Relaxed structures from a DFT study of Se on O's site in Y2O3 (Ia-3)

They can include metastable forms and reference structures, such as a clean host or a free molecule. Learned potentials proposed many of the starting structures, and made any amorphous part.

A periodic cell (O47SeY32, charge +4), relaxed in r2SCAN with forces of up to 0.12 eV/Å left:
80
Lattice="0 0 -10.6087 0 10.6087 0 10.6087 0 0" pbc="T T T"
Y 5.363 0.012 -10.601
Y 0.013 5.309 -10.605
Y 5.319 5.319 -10.597
Y 2.695 8.271 -10.556
Y 0.013 0.027 -10.549
Y 7.954 2.312 -10.539
O 3.864 1.43 -9.653
O 6.814 3.946 -9.556
O 1.489 6.688 -9.556
O 9.108 9.241 -9.583
O 1.06 3.814 -9.209
O 6.34 6.817 -9.207
O 4.282 9.148 -9.224
O 6.703 1.044 -9.098
O 9.561 1.481 -9.085
O 3.919 4.289 -9.105
O 9.202 6.29 -9.147
O 1.33 9.624 -8.837
Y 10.534 7.855 -8.413
Y 5.355 2.711 -8.335
Y 3.15 0.099 -8.077
Y 2.355 5.357 -7.969
Y 8.275 10.547 -7.982
Y 7.617 5.3 -7.946
Y 0.065 2.727 -7.602
Y 5.297 7.944 -7.629
O 1.5 1.152 -6.775
O 3.962 6.352 -6.757
O 9.538 9.062 -6.751
O 6.612 9.582 -6.786
O 4.354 1.533 -6.722
O 6.359 3.827 -6.655
O 9.232 4.215 -6.749
O 1.049 7.056 -6.612
O 1.515 4.038 -6.335
O 6.824 6.708 -6.347
O 3.561 9.308 -6.318
Y 0.904 9.769 -6.159
O 9.154 1.23 -6.067
Y 2.856 2.455 -5.472
Y 5.374 5.331 -5.27
Y 10.603 5.391 -5.303
Y 7.914 8.312 -5.346
Y 5.254 10.601 -5.277
Y 7.896 3.068 -5.224
Y 2.791 7.493 -5.205
Se 9.883 0.761 -4.496
O 6.689 1.408 -4.261
O 3.854 3.983 -4.261
O 9.141 6.811 -4.212
O 1.572 9.196 -4.173
O 3.722 1.134 -3.867
O 9.647 3.864 -3.912
O 4.348 6.774 -3.86
O 6.375 9.157 -3.909
O 9.252 9.788 -3.939
O 6.72 4.272 -3.77
O 1.392 6.356 -3.765
Y 5.265 2.691 -2.973
Y 0.073 7.93 -2.938
Y 7.53 0.09 -2.59
Y 3.017 5.314 -2.602
Y 8.315 5.374 -2.63
Y 2.406 10.514 -2.549
Y 5.356 7.954 -2.277
Y 10.491 2.757 -2.187
O 1.36 4.271 -1.484
O 6.708 6.358 -1.473
O 3.964 9.565 -1.465
O 9.219 1.035 -1.397
O 6.343 1.53 -1.362
O 4.255 3.843 -1.366
O 9.595 6.817 -1.359
O 1.071 9.117 -1.274
O 1.465 1.404 -1.204
O 9.112 3.934 -1.021
O 3.824 6.711 -1.007
O 6.824 9.256 -1.043
Y 2.663 3.023 -0.025
Y 7.941 7.613 -0.003

A periodic cell (O95SeY64, charge +4), relaxed in r2SCAN:
160
Lattice="-10.6087 -10.6087 0 -10.6087 0 -10.6087 0 -10.6087 -10.6087" pbc="T T T"
O -12.143 -11.997 -20.192
O -14.901 -14.401 -19.832
O -17.305 -16.93 -19.705
Y -13.64 -15.9 -18.556
Y -12.959 -10.678 -18.61
Y -15.958 -13.242 -18.222
Y -10.556 -7.91 -18.22
O -17.307 -14.843 -17.382
O -11.679 -12.168 -17.374
O -14.556 -11.635 -17.4
O -9.104 -9.49 -17.402
O -16.862 -19.706 -17.344
O -14.898 -17.369 -17.279
O -14.428 -14.502 -16.952
O -19.726 -17.263 -16.937
Y -9.695 -11.49 -16.812
O -12.055 -9.393 -16.686
Y -18.353 -18.781 -16.1
Y -13.315 -12.916 -15.965
Y -13.3 -18.204 -15.894
Y -15.91 -15.855 -15.885
Y -10.656 -15.877 -15.904
Y -18.592 -13.567 -15.888
Y -5.344 -10.623 -15.886
Se -11.304 -9.883 -15.137
O -14.52 -19.832 -14.856
O -17.397 -17.243 -14.878
O -14.468 -9.202 -14.879
O -12.1 -14.417 -14.825
O -9.045 -12.055 -14.819
O -11.969 -11.437 -14.562
O -11.676 -17.347 -14.525
O -16.978 -14.386 -14.514
O -14.825 -12.082 -14.523
O -6.898 -9.492 -14.493
O -11.597 -6.794 -14.526
O -14.557 -16.941 -14.385
O -9.231 -14.887 -14.382
O -19.874 -14.843 -14.407
Y -15.944 -18.528 -13.584
Y -10.557 -13.32 -13.571
Y -18.254 -15.877 -13.259
Y -12.933 -5.255 -13.256
Y -12.939 -15.889 -13.231
Y -8.222 -10.73 -13.19
Y -3.025 -10.585 -13.235
Y -13.708 -10.538 -13.218
Y -10.641 -18.541 -12.895
Y -15.922 -13.251 -12.912
Y -5.299 -13.271 -12.887
Y -10.754 -7.869 -12.81
O -9.254 -16.945 -12.07
O -14.552 -14.849 -12.077
O -6.68 -11.654 -12.083
O -17.307 -11.648 -12.088
O -12.031 -9.584 -12.069
O -9.277 -6.348 -12.118
O -12.01 -20.162 -12.031
O -11.652 -14.395 -11.97
O -9.57 -12.11 -11.975
O -14.889 -9.099 -11.989
O -4.297 -9.089 -11.966
O -6.391 -6.769 -11.989
O -11.673 -3.81 -11.979
O -20.2 -12.086 -11.89
O -9.157 -9.216 -11.879
O -14.421 -11.967 -11.657
O -12.136 -17.273 -11.625
O -17.434 -14.512 -11.636
O -6.81 -14.524 -11.627
O -3.835 -11.977 -11.645
O -12.13 -6.684 -11.647
Y -7.975 -18.188 -10.599
Y -10.638 -15.898 -10.584
Y -5.323 -15.896 -10.594
Y -13.278 -13.589 -10.586
Y -18.561 -12.921 -10.598
Y -7.973 -12.932 -10.555
Y -15.897 -10.604 -10.637
Y -10.636 -10.613 -10.59
Y -5.311 -10.597 -10.572
Y -0.019 -10.571 -10.564
Y -13.285 -8.308 -10.569
Y -2.687 -8.282 -10.577
Y -7.978 -7.614 -10.637
Y -10.615 -5.311 -10.627
Y -5.324 -5.298 -10.604
Y -13.312 -3.004 -10.628
O -12.121 -11.963 -9.559
O -17.35 -9.174 -9.636
O -6.844 -9.223 -9.585
O -14.415 -6.663 -9.57
O -9.147 -3.928 -9.572
O -9.144 -14.521 -9.543
O -3.852 -6.676 -9.543
O -9.585 -17.396 -9.193
O -14.896 -14.414 -9.209
O -16.951 -12.079 -9.236
O -6.378 -12.083 -9.215
O -11.657 -9.106 -9.219
O -9.577 -6.795 -9.241
O -12.042 -4.325 -9.172
O -12.012 -14.861 -9.089
O -9.26 -11.633 -9.109
O -14.54 -9.557 -9.122
O -3.949 -9.569 -9.087
O -1.089 -9.127 -9.092
O -6.726 -6.342 -9.121
O -9.291 -1.003 -8.837
Y -10.708 -2.772 -8.435
Y -10.645 -13.237 -8.275
Y -15.867 -7.897 -8.341
Y -5.346 -7.95 -8.288
Y -18.067 -10.521 -8.092
Y -8.305 -5.299 -7.97
Y -3.006 -5.314 -7.951
Y -8.303 -15.858 -7.947
Y -12.949 -10.596 -7.932
Y -7.656 -10.581 -7.939
Y -10.639 -7.929 -7.598
Y -5.323 -2.676 -7.621
O -14.633 -11.645 -6.784
O -9.268 -9.524 -6.774
O -1.397 -6.44 -6.776
O -12.015 -6.301 -6.772
O -6.682 -4.282 -6.774
O -9.586 -14.392 -6.667
O -11.704 -12.079 -6.663
O -6.386 -9.094 -6.669
O -4.265 -6.815 -6.662
O -9.584 -3.57 -6.628
O -6.829 -11.961 -6.338
O -12.144 -9.203 -6.332
O -9.143 -6.596 -6.338
O -3.828 -3.927 -6.348
O -7.062 -1.328 -6.331
Y -10.622 -15.863 -5.298
Y -13.296 -12.902 -5.29
Y -10.643 -10.581 -5.278
Y -5.354 -10.59 -5.298
Y -7.997 -8.27 -5.286
Y -5.287 -5.334 -5.298
Y -2.717 -7.551 -5.237
Y -7.841 -3.154 -5.215
O -1.522 -3.909 -4.253
O -9.15 -11.959 -4.215
O -6.81 -6.67 -4.245
O -9.598 -9.089 -3.894
O -6.286 -3.871 -3.874
O -4.322 -1.473 -3.913
O -12.031 -11.633 -3.788
O -6.717 -9.551 -3.792
O -3.914 -6.346 -3.8
Y -10.634 -13.226 -2.965
Y -5.353 -7.942 -2.987
Y -8.328 -10.584 -2.62
Y -7.613 -5.328 -2.597
O -3.937 -4.263 -1.49
O -6.363 -6.789 -1.359
O -9.151 -9.213 -0.987

A periodic cell (O47SeY32, charge +3, atomic moments summing to 0.7 μB), relaxed in r2SCAN with forces of up to 0.11 eV/Å left:
80
Lattice="0 0 -10.6087 0 10.6087 0 10.6087 0 0" pbc="T T T"
Y 0 0.026 -10.561
Y 5.369 0.022 -10.603
Y 5.319 5.328 -10.594
Y 7.957 2.322 -10.55
Y 2.699 8.278 -10.541
O 3.864 1.435 -9.648
O 6.817 3.964 -9.555
O 1.485 6.686 -9.565
O 9.113 9.245 -9.579
O 1.068 3.819 -9.217
O 9.201 6.294 -9.159
O 6.341 6.834 -9.204
O 4.295 9.156 -9.217
O 6.706 1.055 -9.095
O 9.579 1.498 -9.145
O 3.923 4.292 -9.108
O 1.338 9.617 -8.851
Y 10.533 7.857 -8.416
Y 5.361 2.72 -8.333
Y 3.147 0.099 -8.073
Y 2.351 5.356 -7.974
Y 8.289 10.59 -7.958
Y 7.617 5.325 -7.937
Y 0.04 2.719 -7.591
Y 5.316 7.965 -7.609
O 1.509 1.143 -6.78
O 9.24 4.281 -6.762
O 3.974 6.351 -6.767
O 6.632 9.601 -6.762
O 4.347 1.546 -6.723
O 6.365 3.842 -6.663
O 9.528 9.047 -6.742
O 1.059 7.052 -6.624
O 9.151 1.42 -6.295
O 1.519 4.034 -6.346
O 6.834 6.732 -6.322
O 3.591 9.303 -6.327
Y 0.874 9.784 -6.128
Y 2.84 2.454 -5.471
Y 5.253 0.001 -5.277
Y 5.386 5.332 -5.268
Y 10.605 5.39 -5.303
Y 7.946 8.328 -5.283
Y 7.922 3.052 -5.244
Y 2.797 7.489 -5.213
Se 9.74 0.632 -4.549
O 6.65 1.423 -4.267
O 3.852 3.985 -4.266
O 9.144 6.755 -4.218
O 1.605 9.176 -4.177
O 3.705 1.136 -3.864
O 9.634 3.864 -3.92
O 4.355 6.775 -3.859
O 6.348 9.17 -3.906
O 6.712 4.271 -3.767
O 1.417 6.335 -3.787
O 9.279 9.557 -3.614
Y 5.265 2.693 -2.975
Y 0.079 7.913 -2.91
Y 7.548 0.089 -2.605
Y 3.019 5.313 -2.605
Y 8.312 5.356 -2.634
Y 2.389 10.509 -2.554
Y 5.35 7.964 -2.272
Y 10.485 2.716 -2.232
O 1.357 4.255 -1.503
O 6.703 6.364 -1.473
O 3.959 9.575 -1.461
O 9.208 1.054 -1.387
O 6.338 1.54 -1.36
O 4.255 3.849 -1.361
O 9.59 6.795 -1.35
O 1.09 9.105 -1.26
O 1.466 1.399 -1.196
O 9.119 3.921 -1.039
O 3.821 6.715 -1.005
O 6.816 9.26 -1.039
Y 2.655 3.022 -0.027
Y 0.01 5.288 -0.001
Y 7.945 7.622 -0.008

A periodic cell (O47SeY32, charge +5, atomic moments summing to 0.8 μB), relaxed in r2SCAN with forces of up to 0.31 eV/Å left:
80
Lattice="0 0 -10.6087 0 10.6087 0 10.6087 0 0" pbc="T T T"
Y 5.339 0.009 -10.593
Y 0.018 5.313 -10.597
Y 5.324 5.315 -10.602
Y 2.707 8.258 -10.561
Y 0.026 0.029 -10.542
Y 7.95 2.316 -10.546
O 3.854 1.432 -9.642
O 6.816 3.935 -9.563
O 9.107 9.244 -9.608
O 1.486 6.694 -9.55
O 1.068 3.809 -9.215
O 9.192 6.277 -9.155
O 6.335 6.814 -9.212
O 4.26 9.156 -9.217
O 6.698 1.044 -9.11
O 9.554 1.477 -9.082
O 3.925 4.293 -9.11
O 1.294 9.646 -8.751
Y 10.51 7.838 -8.434
Y 5.35 2.709 -8.337
Y 3.15 0.113 -8.057
Y 7.609 5.299 -7.957
Y 2.371 5.357 -7.978
Y 8.254 10.524 -8.017
Y 0.086 2.737 -7.61
Y 5.286 7.947 -7.635
O 9.235 4.203 -6.753
O 3.945 6.364 -6.75
O 9.501 9.056 -6.768
O 6.605 9.585 -6.788
O 1.473 1.143 -6.703
O 4.353 1.537 -6.709
O 6.348 3.834 -6.667
O 1.033 7.122 -6.598
O 6.815 6.702 -6.354
O 1.522 4.052 -6.339
O 3.577 9.311 -6.31
Y 0.891 9.707 -6.238
O 9.24 1.194 -5.999
Y 2.863 2.462 -5.46
Y 7.894 8.289 -5.362
Y 7.867 3.097 -5.251
Y 5.356 5.338 -5.28
Y 0.003 5.394 -5.313
Y 5.262 10.598 -5.277
Y 2.794 7.513 -5.196
Se 9.833 0.805 -4.417
O 6.754 1.4 -4.268
O 3.863 3.982 -4.253
O 9.152 6.811 -4.211
O 1.513 9.242 -4.194
O 9.251 9.845 -3.979
O 3.754 1.137 -3.856
O 9.667 3.795 -3.934
O 4.345 6.778 -3.863
O 6.392 9.155 -3.904
O 6.733 4.276 -3.795
O 1.392 6.359 -3.765
Y 5.278 2.697 -2.973
Y 0.087 7.911 -2.919
Y 3.026 5.313 -2.606
Y 8.317 5.367 -2.628
Y 2.418 10.517 -2.551
Y 7.49 0.063 -2.55
Y 5.353 7.945 -2.28
Y 10.531 2.79 -2.157
O 9.242 1.023 -1.461
O 1.376 4.288 -1.474
O 6.713 6.349 -1.485
O 3.963 9.556 -1.472
O 6.342 1.517 -1.365
O 4.266 3.838 -1.374
O 9.594 6.809 -1.363
O 1.077 9.122 -1.262
O 1.474 1.405 -1.203
O 9.123 3.933 -1.019
O 3.829 6.707 -1.008
O 6.804 9.244 -1.024
Y 2.677 3.025 -0.023
Y 7.933 7.601 -0.008

A periodic cell (O95SeY64, charge +3, atomic moments summing to 0.7 μB), relaxed in r2SCAN with forces of up to 0.12 eV/Å left:
160
Lattice="-10.6087 -10.6087 0 -10.6087 0 -10.6087 0 -10.6087 -10.6087" pbc="T T T"
O -12.138 -11.995 -20.19
O -14.896 -14.398 -19.825
O -17.303 -16.932 -19.704
Y -12.952 -10.636 -18.586
Y -13.639 -15.897 -18.549
Y -15.936 -13.232 -18.205
Y -10.59 -7.912 -18.211
O -17.299 -14.842 -17.386
O -11.695 -12.192 -17.368
O -14.541 -11.627 -17.381
O -9.104 -9.5 -17.411
O -16.874 -19.704 -17.339
O -14.9 -17.368 -17.279
O -19.731 -17.262 -16.939
O -14.416 -14.496 -16.933
O -12.066 -9.214 -16.915
Y -9.744 -11.466 -16.769
Y -18.382 -18.792 -16.094
Y -13.301 -18.211 -15.901
Y -15.909 -15.854 -15.885
Y -10.653 -15.893 -15.91
Y -18.591 -13.568 -15.896
Y -13.29 -12.912 -15.908
Y -5.353 -10.635 -15.893
Se -11.457 -10.007 -15.168
O -14.525 -19.839 -14.867
O -17.404 -17.247 -14.884
O -14.507 -9.191 -14.882
O -12.097 -14.487 -14.836
O -9.02 -12.082 -14.822
O -11.676 -17.377 -14.532
O -16.982 -14.389 -14.518
O -14.854 -12.072 -14.524
O -6.9 -9.503 -14.494
O -11.615 -6.778 -14.535
O -14.565 -16.957 -14.391
O -9.215 -14.922 -14.411
O -19.872 -14.838 -14.406
O -11.937 -11.672 -14.246
Y -15.954 -18.539 -13.591
Y -10.557 -13.35 -13.541
Y -18.256 -15.88 -13.261
Y -12.939 -5.263 -13.265
Y -12.943 -15.908 -13.239
Y -8.242 -10.738 -13.194
Y -3.03 -10.591 -13.246
Y -13.689 -10.546 -13.227
Y -10.637 -18.549 -12.898
Y -5.298 -13.276 -12.889
Y -15.93 -13.246 -12.913
Y -10.761 -7.907 -12.852
O -12.013 -20.172 -12.059
O -9.254 -16.945 -12.075
O -14.56 -14.852 -12.092
O -6.681 -11.657 -12.087
O -17.315 -11.644 -12.09
O -9.281 -6.365 -12.133
O -11.662 -14.428 -11.961
O -9.552 -12.131 -11.956
O -12.042 -9.562 -12.04
O -14.891 -9.092 -11.982
O -4.302 -9.098 -11.977
O -6.396 -6.776 -11.994
O -11.673 -3.811 -11.987
O -20.201 -12.091 -11.906
O -9.164 -9.228 -11.86
O -14.436 -11.969 -11.652
O -3.835 -11.978 -11.65
O -12.127 -6.692 -11.667
O -12.132 -17.285 -11.633
O -17.443 -14.514 -11.636
O -6.809 -14.526 -11.63
Y -7.978 -18.188 -10.603
Y -10.641 -15.913 -10.575
Y -5.323 -15.896 -10.591
Y -13.283 -13.595 -10.6
Y -18.568 -12.918 -10.607
Y -15.901 -10.599 -10.641
Y -10.642 -10.623 -10.6
Y -5.313 -10.6 -10.577
Y -0.025 -10.574 -10.574
Y -13.284 -8.303 -10.57
Y -2.683 -8.286 -10.591
Y -7.985 -7.623 -10.643
Y -10.621 -5.32 -10.642
Y -5.327 -5.301 -10.612
Y -13.307 -3.002 -10.629
Y -7.964 -12.935 -10.548
O -12.126 -11.97 -9.563
O -17.357 -9.174 -9.63
O -6.846 -9.229 -9.588
O -14.418 -6.657 -9.565
O -3.85 -6.675 -9.556
O -9.148 -3.932 -9.584
O -9.143 -14.524 -9.545
O -9.586 -6.804 -9.252
O -9.574 -17.394 -9.199
O -14.906 -14.409 -9.22
O -16.957 -12.084 -9.241
O -6.366 -12.084 -9.21
O -11.657 -9.115 -9.218
O -1.075 -9.113 -9.162
O -12.044 -4.333 -9.178
O -12.015 -14.854 -9.098
O -9.258 -11.634 -9.107
O -14.542 -9.557 -9.12
O -3.951 -9.566 -9.096
O -6.731 -6.343 -9.131
O -9.291 -1.017 -8.865
Y -10.712 -2.777 -8.438
Y -10.643 -13.24 -8.284
Y -15.87 -7.9 -8.339
Y -5.345 -7.947 -8.299
Y -18.079 -10.529 -8.093
Y -8.313 -5.309 -7.981
Y -3.011 -5.303 -7.957
Y -8.305 -15.864 -7.947
Y -12.947 -10.598 -7.939
Y -7.653 -10.587 -7.939
Y -10.64 -7.939 -7.604
Y -5.324 -2.675 -7.623
O -14.63 -11.644 -6.789
O -9.27 -9.533 -6.779
O -1.393 -6.364 -6.784
O -12.016 -6.316 -6.783
O -6.684 -4.292 -6.793
O -9.58 -14.388 -6.672
O -11.706 -12.086 -6.67
O -6.391 -9.09 -6.68
O -4.267 -6.809 -6.679
O -9.581 -3.595 -6.644
O -9.139 -6.614 -6.355
O -6.827 -11.963 -6.341
O -12.144 -9.211 -6.334
O -3.835 -3.922 -6.349
O -7.033 -1.341 -6.346
Y -10.627 -15.857 -5.305
Y -13.298 -12.903 -5.295
Y -10.642 -10.588 -5.286
Y -5.352 -10.584 -5.299
Y -7.997 -8.278 -5.29
Y -2.697 -7.572 -5.265
Y -5.284 -5.342 -5.302
Y -7.841 -3.165 -5.227
O -6.811 -6.677 -4.253
O -1.525 -3.904 -4.255
O -9.151 -11.962 -4.224
O -9.601 -9.095 -3.904
O -6.281 -3.874 -3.878
O -4.324 -1.479 -3.918
O -12.033 -11.633 -3.797
O -6.728 -9.551 -3.796
O -3.921 -6.345 -3.803
Y -10.638 -13.226 -2.975
Y -5.35 -7.946 -2.99
Y -8.331 -10.586 -2.629
Y -7.609 -5.336 -2.606
O -3.938 -4.265 -1.484
O -6.36 -6.786 -1.357
O -9.146 -9.217 -0.997

A periodic cell (O47SeY32, charge +4), relaxed in HSE06 with forces of up to 0.12 eV/Å left:
80
Lattice="0 0 -10.6087 0 10.6087 0 10.6087 0 0" pbc="T T T"
Y 0.01 0.029 -10.552
Y 5.36 0.012 -10.601
Y 0.013 5.309 -10.605
Y 5.32 5.32 -10.597
Y 2.693 8.273 -10.558
Y 7.952 2.309 -10.537
O 3.865 1.431 -9.653
O 1.488 6.689 -9.552
O 9.114 9.238 -9.583
O 6.809 3.943 -9.549
O 1.062 3.819 -9.208
O 6.343 6.812 -9.204
O 4.28 9.149 -9.223
O 6.704 1.047 -9.101
O 9.559 1.478 -9.08
O 3.918 4.288 -9.113
O 9.205 6.295 -9.148
O 1.335 9.622 -8.843
Y 10.538 7.857 -8.41
Y 5.353 2.713 -8.335
Y 3.151 0.098 -8.081
Y 2.355 5.352 -7.968
Y 8.279 10.542 -7.989
Y 7.619 5.3 -7.944
Y 0.075 2.726 -7.605
Y 5.301 7.943 -7.629
O 1.506 1.149 -6.768
O 3.962 6.356 -6.757
O 9.546 9.072 -6.752
O 6.618 9.578 -6.783
O 4.358 1.524 -6.727
O 6.365 3.831 -6.657
O 9.237 4.206 -6.749
O 1.053 7.047 -6.614
O 1.515 4.032 -6.336
O 6.823 6.71 -6.347
O 3.563 9.308 -6.321
Y 0.915 9.768 -6.161
O 9.134 1.23 -6.045
Y 2.871 2.454 -5.482
Y 5.373 5.33 -5.273
Y 10.603 5.386 -5.299
Y 7.915 8.313 -5.35
Y 5.261 10.601 -5.275
Y 7.896 3.077 -5.217
Y 2.792 7.492 -5.207
Se 9.886 0.745 -4.516
O 6.682 1.414 -4.253
O 3.857 3.979 -4.26
O 9.146 6.816 -4.209
O 1.565 9.192 -4.174
O 3.715 1.134 -3.872
O 9.643 3.876 -3.904
O 4.346 6.769 -3.862
O 6.377 9.157 -3.909
O 9.228 9.816 -3.947
O 6.721 4.277 -3.771
O 1.398 6.355 -3.771
Y 5.265 2.694 -2.976
Y 0.081 7.919 -2.942
Y 7.519 0.095 -2.584
Y 3.019 5.315 -2.6
Y 8.318 5.377 -2.626
Y 2.409 10.506 -2.547
Y 5.352 7.955 -2.277
Y 10.479 2.759 -2.18
O 1.361 4.269 -1.479
O 6.709 6.366 -1.468
O 3.961 9.562 -1.462
O 9.211 1.038 -1.387
O 6.339 1.529 -1.361
O 4.249 3.847 -1.369
O 9.593 6.816 -1.362
O 1.073 9.119 -1.278
O 1.461 1.403 -1.219
O 9.111 3.936 -1.016
O 3.826 6.712 -1.006
O 6.816 9.254 -1.043
Y 2.659 3.024 -0.024
Y 7.94 7.611 0

A periodic cell (O47SeY32, charge +3, net moment 1 μB), relaxed in HSE06 with forces of up to 0.11 eV/Å left:
80
Lattice="0 0 -10.6087 0 10.6087 0 10.6087 0 0" pbc="T T T"
Y 5.36 0.021 -10.603
Y 10.6 0.024 -10.568
Y 0.01 5.295 -10.602
Y 5.319 5.329 -10.593
Y 7.955 2.321 -10.549
Y 2.699 8.278 -10.543
O 3.863 1.433 -9.641
O 6.813 3.962 -9.551
O 1.485 6.692 -9.555
O 9.116 9.242 -9.577
O 1.069 3.822 -9.213
O 9.204 6.306 -9.158
O 6.346 6.829 -9.204
O 4.289 9.158 -9.215
O 6.706 1.057 -9.103
O 9.58 1.496 -9.144
O 3.923 4.292 -9.11
O 1.339 9.622 -8.854
Y 10.536 7.863 -8.416
Y 5.364 2.721 -8.335
Y 3.149 0.096 -8.068
Y 2.349 5.353 -7.974
Y 8.294 10.593 -7.961
Y 7.621 5.325 -7.94
Y 0.042 2.716 -7.584
Y 5.317 7.961 -7.611
O 1.517 1.139 -6.766
O 9.243 4.28 -6.759
O 3.967 6.357 -6.764
O 6.639 9.594 -6.766
O 4.354 1.539 -6.731
O 6.37 3.849 -6.665
O 9.534 9.054 -6.743
O 1.055 7.048 -6.623
O 9.148 1.423 -6.286
O 1.526 4.022 -6.347
O 6.828 6.731 -6.329
O 3.598 9.302 -6.325
Y 0.873 9.791 -6.125
Y 2.863 2.449 -5.478
Y 5.268 0.003 -5.282
Y 5.383 5.335 -5.271
Y 0.002 5.376 -5.294
Y 7.943 8.319 -5.295
Y 7.923 3.057 -5.245
Y 2.791 7.49 -5.214
Se 9.722 0.611 -4.562
O 6.648 1.426 -4.259
O 3.859 3.981 -4.266
O 9.147 6.754 -4.22
O 1.595 9.18 -4.18
O 3.707 1.133 -3.866
O 9.632 3.861 -3.91
O 4.345 6.771 -3.862
O 6.355 9.168 -3.908
O 6.716 4.273 -3.776
O 1.418 6.342 -3.786
O 9.272 9.571 -3.628
Y 5.269 2.697 -2.976
Y 0.071 7.914 -2.917
Y 7.541 0.087 -2.6
Y 3.017 5.308 -2.605
Y 8.313 5.358 -2.633
Y 2.393 10.504 -2.551
Y 5.346 7.961 -2.275
Y 10.481 2.727 -2.214
O 1.359 4.257 -1.486
O 6.704 6.37 -1.47
O 3.955 9.569 -1.462
O 9.203 1.063 -1.386
O 6.337 1.532 -1.361
O 4.251 3.853 -1.363
O 9.589 6.793 -1.354
O 1.094 9.107 -1.267
O 1.462 1.398 -1.205
O 9.121 3.928 -1.032
O 3.822 6.716 -1.008
O 6.804 9.258 -1.041
Y 2.658 3.024 -0.024
Y 7.945 7.622 -0.011

A periodic cell (O47SeY32, charge +4), relaxed in DD-RSH-CAM with forces of up to 0.16 eV/Å left:
80
Lattice="0 0 -10.6087 0 10.6087 0 10.6087 0 0" pbc="T T T"
Y -0.001 0.019 -10.557
Y 5.356 0.013 -10.6
Y 0.012 5.311 -10.597
Y 5.32 5.321 -10.596
Y 2.701 8.268 -10.556
Y 7.947 2.31 -10.534
O 3.867 1.432 -9.645
O 9.116 9.232 -9.578
O 6.803 3.942 -9.544
O 1.486 6.691 -9.55
O 1.068 3.822 -9.205
O 6.348 6.805 -9.201
O 4.281 9.152 -9.22
O 6.709 1.046 -9.11
O 9.558 1.469 -9.076
O 3.917 4.283 -9.119
O 9.204 6.303 -9.146
O 1.343 9.62 -8.852
Y 10.545 7.86 -8.413
Y 5.359 2.712 -8.339
Y 3.158 0.092 -8.08
Y 2.358 5.353 -7.974
Y 8.28 10.538 -7.993
Y 7.617 5.3 -7.947
Y 0.076 2.735 -7.611
Y 5.304 7.937 -7.631
O 1.509 1.149 -6.771
O 3.96 6.359 -6.754
O 9.558 9.081 -6.753
O 6.624 9.567 -6.781
O 4.359 1.522 -6.736
O 6.367 3.844 -6.659
O 9.237 4.204 -6.739
O 1.056 7.035 -6.618
O 1.516 4.024 -6.346
O 6.822 6.715 -6.35
O 3.566 9.305 -6.319
Y 0.923 9.77 -6.16
O 9.113 1.232 -6.03
Y 2.887 2.456 -5.494
Y 5.27 0 -5.284
Y 5.372 5.335 -5.273
Y 0.002 5.376 -5.293
Y 7.913 8.317 -5.35
Y 7.89 3.086 -5.216
Y 2.789 7.485 -5.212
Se 9.871 0.735 -4.536
O 3.868 3.973 -4.263
O 6.674 1.42 -4.242
O 9.161 6.825 -4.207
O 1.557 9.186 -4.174
O 9.196 9.842 -3.964
O 3.712 1.132 -3.883
O 9.629 3.892 -3.893
O 4.336 6.766 -3.86
O 6.373 9.166 -3.908
O 6.722 4.281 -3.778
O 1.404 6.352 -3.773
Y 5.264 2.699 -2.976
Y 0.092 7.904 -2.935
Y 7.508 0.094 -2.577
Y 3.024 5.308 -2.601
Y 8.317 5.381 -2.623
Y 2.415 10.502 -2.54
Y 5.355 7.95 -2.275
Y 10.469 2.768 -2.169
O 1.362 4.267 -1.466
O 6.712 6.37 -1.46
O 3.959 9.555 -1.457
O 9.202 1.047 -1.376
O 6.336 1.522 -1.363
O 4.248 3.853 -1.372
O 9.593 6.807 -1.364
O 1.084 9.121 -1.282
O 1.448 1.401 -1.224
O 9.113 3.938 -1.009
O 3.832 6.712 -1.012
O 6.805 9.251 -1.042
Y 2.666 3.028 -0.028
Y 7.942 7.608 -0.001

A periodic cell (O47SeY32, charge +3, net moment 1 μB), relaxed in DD-RSH-CAM:
80
Lattice="0 0 -10.6087 0 10.6087 0 10.6087 0 0" pbc="T T T"
Y 5.36 0.022 -10.604
Y 10.597 0.022 -10.568
Y 0.009 5.295 -10.601
Y 5.321 5.329 -10.594
Y 7.955 2.318 -10.546
Y 2.701 8.277 -10.549
O 3.866 1.434 -9.638
O 1.484 6.69 -9.555
O 9.122 9.239 -9.576
O 6.806 3.956 -9.545
O 1.071 3.827 -9.208
O 9.204 6.311 -9.159
O 6.35 6.821 -9.199
O 4.289 9.159 -9.217
O 6.712 1.059 -9.11
O 9.579 1.486 -9.136
O 3.92 4.288 -9.119
O 1.347 9.616 -8.864
Y 10.544 7.865 -8.416
Y 5.363 2.719 -8.337
Y 3.152 0.089 -8.07
Y 2.349 5.348 -7.974
Y 8.295 10.59 -7.965
Y 7.62 5.322 -7.939
Y 0.043 2.718 -7.583
Y 5.319 7.959 -7.611
O 1.521 1.137 -6.766
O 3.968 6.359 -6.761
O 9.539 9.056 -6.751
O 6.645 9.588 -6.76
O 4.353 1.533 -6.736
O 6.372 3.856 -6.667
O 9.243 4.277 -6.749
O 1.061 7.032 -6.627
O 1.518 4.016 -6.351
O 9.142 1.427 -6.282
O 6.824 6.735 -6.33
O 3.61 9.297 -6.33
Y 0.87 9.797 -6.122
Y 2.871 2.452 -5.488
Y 5.27 0.006 -5.284
Y 5.382 5.335 -5.271
Y 0.002 5.375 -5.289
Y 7.941 8.323 -5.296
Y 7.92 3.062 -5.241
Y 2.79 7.488 -5.221
Se 9.696 0.601 -4.565
O 6.634 1.433 -4.252
O 3.866 3.976 -4.265
O 9.157 6.764 -4.217
O 1.59 9.176 -4.184
O 3.697 1.135 -3.877
O 9.624 3.874 -3.899
O 4.341 6.769 -3.861
O 6.359 9.177 -3.907
O 6.718 4.276 -3.779
O 1.42 6.345 -3.789
O 9.271 9.585 -3.634
Y 5.266 2.699 -2.98
Y 0.075 7.913 -2.919
Y 7.533 0.089 -2.595
Y 3.022 5.311 -2.606
Y 8.317 5.362 -2.63
Y 2.395 10.5 -2.548
Y 5.35 7.96 -2.273
Y 10.471 2.733 -2.2
O 1.362 4.257 -1.478
O 6.708 6.375 -1.462
O 3.954 9.565 -1.458
O 9.196 1.067 -1.373
O 6.337 1.528 -1.363
O 4.247 3.859 -1.367
O 9.589 6.79 -1.358
O 1.099 9.111 -1.272
O 1.453 1.397 -1.214
O 9.121 3.929 -1.028
O 3.832 6.718 -1.011
O 6.798 9.255 -1.04
Y 2.658 3.027 -0.025
Y 7.947 7.619 -0.008
